Calculated properties

- NbTa3C2N2 (space group Pmm2, orthorhombic): r2SCAN meta-GGA electron-phonon coupling strength λ 0.945, electronic MFP λe (T = 300 K) 2.347 nm
- orthorhombic OsB2, (001) in-plane biaxial strain of -1%: DFT (PBEsol) electron-phonon coupling strength λ 0.435, electronic MFP λe (T = 300 K) 7.496 nm; vs expt.: unstrained OsB2 (Pmmn): electron–phonon coupling constant 0.5 (by McMillan's formula, inverted McMillan formula)
- RuV7 (space group Im-3m, cubic): r2SCAN meta-GGA electron-phonon coupling strength λ 1.334, electronic MFP λe (T = 300 K) 1.836 nm
- NbMo2Cu (space group Ama2): DFT (PBEsol) (remark: doubtful) electron-phonon coupling strength λ 1.905, electronic MFP λe (T = 300 K) 0.861 nm
- Al6CuAg (space group Cmmm, orthorhombic): r2SCAN meta-GGA electron-phonon coupling strength λ 0.358, electronic MFP λe (T = 300 K) 17.99 nm
- Al2Ir (space group Fm-3m, cubic): DFT (PBEsol) electron-phonon coupling strength λ 0.431, electronic MFP λe (T = 300 K) 12.23 nm
- Rh7Ta (space group Fm-3m, cubic): r2SCAN meta-GGA electron-phonon coupling strength λ 0.467, electronic MFP λe (T = 300 K) 6.255 nm
- ZnY2Si2 (space group Immm, orthorhombic): r2SCAN meta-GGA electron-phonon coupling strength λ 0.623, electronic MFP λe (T = 300 K) 3.657 nm
- Sn2Sc6C (space group Fm-3m, cubic), using the Sc6Sn2O cell parameters: DFT (PBEsol) electron-phonon coupling strength λ 0.303, electronic MFP λe (T = 300 K) 3.930 nm
- IrSb2 (space group Fm-3m, cubic): r2SCAN meta-GGA electron-phonon coupling strength λ 0.523, electronic MFP λe (T = 300 K) 9.115 nm
- IrO2 (space group P42/mnm), +2% uniaxial strain along [100]: r2SCAN meta-GGA electron-phonon coupling strength λ 0.168, electronic MFP λe (T = 300 K) 15.13 nm
- SnTi3 (space group Pm-3n, cubic): DFT (PBEsol) (remark: doubtful) electron-phonon coupling strength λ 1.260, electronic MFP λe (T = 300 K) 0.717 nm
- TaRhPt (space group Imm2): r2SCAN meta-GGA electron-phonon coupling strength λ 0.602, electronic MFP λe (T = 300 K) 5.976 nm
- Nb6C3N2 (space group C2/m, monoclinic): r2SCAN meta-GGA electron-phonon coupling strength λ 0.727, electronic MFP λe (T = 300 K) 3.561 nm
- AgRuMgSi (space group F-43m, cubic): DFT (PBEsol) (remark: doubtful: two programs disagree under PBEsol) electron-phonon coupling strength λ 0.593
- InNb (space group P21/m, monoclinic): r2SCAN meta-GGA electron-phonon coupling strength λ 0.241, electronic MFP λe (T = 300 K) 10.30 nm